First-principles data

crystal  symmetry  theory  remark  bulk modulus B_0 [GPa]  experiment
ZnNiCaSi2  No. 119  PET-OMat-S (machine-learned potential)  -  91  -
Rb2BaSn2Te4  C2/m  DFT (PBEsol)  -  18  -
Ti2InO  P63/mmc  hybrid DFT (HSE06)  -  154  -
CdCa2I2Br4  No. 12  DFT (LDA)  -  18  -
VTiGe  No. 25  DFT (PBEsol)  -  160  -
Nb2LuYO8  No. 5  MACE-MPA-0 (machine-learned potential)  -  143  -
Mn3BeSe4  No. 8  SevenNet-0+D3(BJ) (machine-learned potential)  doubtful  39  -
Pt2PdTe6  No. 148  PET-OMAD-S (machine-learned potential)  -  73  -
NaPt2Se3  R-3m  DFT (PBEsol)  -  35  -
YCuSi  P-62m  DFT (PBEsol)  -  105  -
PtAgNaF6  No. 149  PET-MAD-S 1.6+D3(BJ) (machine-learned potential)  -  34  -
CdAu2GeS3Te  No. 8  PET-OMat-S (machine-learned potential)  -  25  -
Ti4S5Te3  No. 156  rVV10  -  36  -
Ni3Fe5  No. 155  DFT (PBEsol)  -  199  -
Ca3Mg3Ag2Au4  Cm  DFT (PBEsol)  -  41  -
Ta3Nb  No. 123  PET-OMAD-S (machine-learned potential)  -  168  -
B3Al2P4As  No. 160  DFT (PBEsol)  -  105  -
ZnAuSc2Si2  No. 187  SevenNet-0 (machine-learned potential)  -  89  -
Rh2MoW  No. 139  PET-OMAD-S (machine-learned potential)  -  266  -
CdMg3Ge8  No. 166  DFT (PBEsol)  -  55  -
Mg3GeO  No. 221  SevenNet-0 (machine-learned potential)  -  74  -
CaMgO2  No. 59  PET-OMAD-S (machine-learned potential)  -  127  -
AlRu  No. 123  DFT (r2SCAN)  -  223  AlRu (Pm-3m): bulk modulus = 208 GPa
RuB  No. 194  DFT (r2SCAN)  -  320  RuB (P-6m2): bulk modulus = 261 GPa (powder)
K6S2Se  No. 139  PET-OMat-S (machine-learned potential)  -  17  -
CoNi2Ru  I4/mmm  SevenNet-0 (machine-learned potential)  -  224  -
Nb4As3P  C2  DFT (PBEsol)  -  184  -
Pd2ZrHf  No. 47  hybrid DFT (HSE06)  -  145  -
LaAuGa  Imm2  PET-OMat-S (machine-learned potential)  -  70  -
GaCd2AgSe4  No. 121  DFT (PBEsol)  -  56  -
GaPdPt2  No. 69  DFT (PBEsol)  -  223  -
ZrGaAl2  I4/mmm  PET-OMat-S (machine-learned potential)  -  104  -